Simulation summary

crystal	space group	functional	result	measured
SmPdHg	P-62m	r2SCAN meta-GGA	volume-specific absorption cross-section σ<sub>abs</sub>/V of a small sphere in H₂O (400–700 nm) 19 μm²/μm³; volume-specific absorption cross-section σ<sub>abs</sub>/V of a small sphere in H₂O (700–1350 nm) 6.8 μm²/μm³	-
tetragonal Mn<sub>5</sub>CrNb<sub>2</sub>B<sub>2</sub>	P4/mbm, #127	r2SCAN meta-GGA	net magnetic moment μ 0.6 μ_B/atom	-
monoclinic Bi<sub>2</sub>Y<sub>2</sub>O<sub>7</sub>	P2<sub>1</sub>, #4	r2SCAN meta-GGA	compression modulus 108 GPa	-
orthorhombic AlGa<sub>2</sub>La<sub>6</sub>	Immm, #71	r2SCAN meta-GGA	net magnetic moment μ 0.1 μ_B/atom	-
tetragonal CeLaO<sub>2</sub>Te	I4mm, #107	HSE06 hybrid DFT	calculated band-gap energy 2.7 eV	-
orthorhombic Ag<sub>5</sub>YLa<sub>6</sub>	Cmmm, #65	r2SCAN meta-GGA	interband ε<sub>2</sub> at 0.5 eV 97; interband ε<sub>2</sub> at 0.75 eV 68; interband ε<sub>2</sub> at 1 eV 44; interband ε<sub>2</sub> at 1.25 eV 30; interband ε<sub>2</sub> at 1.5 eV 21; interband ε<sub>2</sub> at 2 eV 15	-
monoclinic AgBaAsTe3	P21/m, monoclinic	r2SCAN+rVV10 shifted to the HSE06 gap	refractive index n for 589 nm light polarised at 11° to the c axis 4.63; RI at 589 nm (vibration direction 28° from a) 5.11; refractive index at 589 nm for light polarized along b 5.65	-
BaNiIrZn	R3m	r2SCAN meta-GGA	avg. Im ε<sub>inter</sub> for λ from 800 to 2500 nm 32	-
maricite NaMnPO4	Pnma	r2SCAN+U	modulus of the manganese nuclear quadrupole coupling e²Qq/h 53.1 MHz; highest pure quadrupole resonance frequency of manganese 14.3 MHz; V<sub>zz</sub>(P) 0.73 ×10²¹ V/m²; EFG asymmetry parameter η at the P site 0.22	-
cubic GaY<sub>3</sub>C	Pm-3m, #221	r2SCAN meta-GGA	Drude plasma frequency 0.65 eV; RMS Fermi velocity 2.38 ×10⁵ m/s; product of electrical resistivity ρ and carrier mean free path λ 299 ×10⁻¹⁶ Ω m²	-
orthorhombic FeHfSc<sub>2</sub>	Pnma, #62	r2SCAN meta-GGA	Sc 3d partial density of states at the Fermi level per eV per Sc atom 0.57; Hf 5d partial density of states at the Fermi level per eV per Hf atom 0.82; Fe 3d partial density of states at the Fermi level per eV per Fe atom 0.56	-
tetragonal CdO	I4/m, #87	r2SCAN shifted to the HSE06 gap	refractive index extrapolated to infinite wavelength 2.02; high-frequency dielectric constant ε<sub>∞</sub> 4.09; index of refraction n for 589 nm light 2.27; Δn(λ → ∞) 0.022; Δn at 589 nm 0.207; absorption threshold for vertical transitions at α = 1 μm⁻¹ 1.63 eV	CdO (Fm-3m): refractive index 2.49 (at 671 nm, lithium light); CdO (cubic, Fm-3m): electronic permittivity 5.3
Tl4Sn5Sb8Se24	C2/m	r2SCAN+rVV10	formation energy from the elements -0.4 eV/atom	-
orthorhombic SnNiYb	Pnma, #62	r2SCAN meta-GGA	worst-axis resistivity scaling figure of merit ρ<sub>0</sub> × λ 27.1 ×10⁻¹⁶ Ω m²	-
orthorhombic MoW<sub>2</sub>TaB<sub>4</sub>	Pmm2, #25	r2SCAN meta-GGA	compression modulus 335 GPa	-
monoclinic C<sub>18</sub>H<sub>16</sub>N<sub>2</sub>S<sub>3</sub>	C2/c, #15	r2SCAN + spin-orbit coupling	magnitude of the valence-band spin splitting 0.00 meV; VB spin-splitting coefficient α 0.00 eV Å; energy separation of the spin-split conduction bands 0.00 meV; conduction-band spin-splitting coefficient α 0.00 eV Å	-
Fe3O4	Imma	r2SCAN+U	effective mass of electrons 2.20 m0	-
monoclinic Ag<sub>5</sub>S<sub>2</sub>F	Cm, #8	r2SCAN meta-GGA	Ag 4d electron count per atom (filled states) 9.8; occupied Ag 4d band centre relative to E<sub>F</sub> -3.70 eV; S 3p electron count per atom (filled states) 4.9; occupied S 3p band centre relative to E<sub>F</sub> -3.13 eV; F 2p electron count per atom (filled states) 5.7; occupied F 2p band centre relative to E<sub>F</sub> -3.74 eV	-
orthorhombic Cu<sub>2</sub>Pd<sub>3</sub>Ni	Cmmm, #65	r2SCAN meta-GGA	worst-axis resistivity scaling figure of merit ρ<sub>0</sub> × λ 17.1 ×10⁻¹⁶ Ω m²; transport spin polarization P<sub>t</sub> 57 %	-
orthorhombic RbSi<sub>2</sub>O<sub>5</sub>H	Pna2<sub>1</sub>, #33	r2SCAN meta-GGA	shortest H–O bond length 1.07 Å; shortest Si–O bond length 1.58 Å; shortest Rb–O bond length 2.91 Å	-
orthorhombic GaScGe	Cmcm, #63	r2SCAN meta-GGA	Ge–Ge nearest-neighbor distance 2.70 Å; Ga–Ga nearest-neighbor distance 2.75 Å; shortest Sc–Ge bond length 2.77 Å	-
cubic V<sub>2</sub>ZrO<sub>7</sub>	Pa-3, #205	r2SCAN meta-GGA	band gap pressure coefficient 24.9 meV/GPa; calculated band-gap deformation potential dE_g/d ln V -1.91 eV; calculated direct-gap volume deformation potential a<sub>V</sub> -1.53 eV; bulk modulus 76.6 GPa	bulk modulus 17 GPa (high-pressure synchrotron X-ray powder diffraction)
monoclinic SnFe<sub>10</sub>Ba<sub>3</sub>O<sub>20</sub>	C2/m, #12	HSE06 hybrid DFT	calculated smallest direct gap 3.79 eV; calculated band-gap energy (incl. SOC) 3.79 eV	-
hexagonal Zn<sub>9</sub>Cu<sub>2</sub>Mg	P6/mmm, #191	r2SCAN meta-GGA	average Mg Bader charge 1.56 e; average Cu Bader charge -0.29 e; average Zn Bader charge -0.11 e	-